DFT results

1. GaN in R3m, -1.6% biaxial strain in the (0001) plane: r2SCAN (remark: without LO-TO splitting) top optical phonon 738 cm⁻¹ [measured: unstrained GaN (F-43m): highest zone-centre phonon = 552 cm⁻¹]
2. RuPtP in F$\bar{4}$3m: SevenNet-l3i5 (machine-learned potential) (remark: without LO-TO splitting) top optical phonon 185 cm⁻¹